First-principles data

SnIn2ZnO6 [P-6m2, #187] (at 5 GPa) was studied in DFT-PBE, where its V/N equals 12.8 A^3/atom.
Within PBE+D3(BJ), 2H-SnS2 (-1.6% biaxial strain in the (0001) plane) is found to have a V/N of 22.1 A^3/atom.
A15 Nb3Ge [Pm-3n, #223] (-2% biaxial strain in the (110) plane) was studied in DFT-r2SCAN, where its V/N equals 16.7 A^3/atom. When unstrained Nb3Ge (Pm-3n) is measured, the volume is 17.25 Å³/atom (diffraction).
Zr2GeSiO8 [I-4] (+2.4% uniaxial strain along [110]) was studied in MACE-MPA-0+D3(BJ) (machine-learned potential), where its V/N equals 10.5 A^3/atom.
Within MACE-MPA-0 (machine-learned potential), InCuTe2 [C2/m, #12] (+0.5% biaxial strain in the (100) plane) is found to have a V/N of 25.5 A^3/atom. In the lab, unstrained InCuTe2 (I-42d) shows a volume of 29.33 Å³/atom (diffraction).
GeSnSTe [P4/mmm, #123] was studied in r2SCAN+SOC, where its V/N equals 25.9 A^3/atom.
Ge2Si3O10 [C2] (-0.5% biaxial strain in the (001) plane) was studied in DFT-PBE, where its V/N equals 21.6 A^3/atom.
Within PET-OMat-S (machine-learned potential), Mo3WN4 [P2/m, #10] (-0.5% uniaxial strain along [010]) is found to have a V/N of 10.1 A^3/atom.
RuTa3C2 [P63/mmc, #194] was studied in DFT-PBEsol, where its V/N equals 12.7 A^3/atom.
Within PET-OMat-S (machine-learned potential), AlCuSiSe4 [I-4, #82] (+3% biaxial strain in the (001) plane) is found to have a V/N of 24.0 A^3/atom.
Within DFT-PBE, InAlGa2Y2N6 [P1, #1] is found to have a V/N of 14.1 A^3/atom.
Within SevenNet-0 (machine-learned potential), SrZrIn3Sn3 [P4mm] is found to have a V/N of 26.5 A^3/atom.
Zn3AgB [P6/mmm, #191] (at 6 GPa) was studied in PET-MAD-S 1.6 (machine-learned potential), where its V/N equals 12.8 A^3/atom.
AlYBN3 [P3m1, #156] was studied in DFT-r2SCAN, where its V/N equals 11.2 A^3/atom.
Within PET-OMAD-S (machine-learned potential), Ga3PAs2 [P3m1, #156] is found to have a V/N of 21.8 A^3/atom.
MoTaS2Se2 [P3m1, #156] was studied in PBE+D3(BJ), where its V/N equals 19.2 A^3/atom.